Within PBE, GeNi4Si3 [Pm, No. 6] is found to have a density of states N(E) averaged over approximately E_F ± 0.2 eV of 0.300 states/eV per atom.
Within PBEsol, MgHgNF [P3m1] is found to have a mean atomic volume of 15.9 Å³/atom.
CaGeS2 [R-3m, No. 166] was studied in PBEsol, where its ΔE_f equals -1.19 eV per atom.
O2Ti [P42/nmc, No. 137] was studied in PET-OMAD-S+D3(BJ) (machine-learned potential), where its mean atomic volume equals 9.4 Å³/atom. Experiment gives O2Ti (P42/mnm) a volume of 10.39 Å³/atom (300 K, diffraction).
Within PBE, GeSiO4 [Pc] is found to have an effective mass of electrons of 0.62 mₑ.
Within SevenNet-l3i5+D3(BJ) (machine-learned potential), Br3Cs2I3Sn2 [Cmmm, No. 65] (-1% uniaxial strain along [100]) is found to have an energy relative to the unstrained structure of 0.540 meV/atom and a uniaxial stress (tension positive) of -0.416 GPa.
HgIn4MgS8 [F-43m, No. 216] (+4.5% biaxial strain in the (110) plane, other dimensions held) was studied in GLLB-SC, where its effective mass of electrons equals 0.11 mₑ.
Within PET-MAD-S 1.6 (machine-learned potential), As2BeGe [R3m, No. 160] is found to have a min. optical phonon freq. at Γ (imag. as negative) of 75.41 1/cm.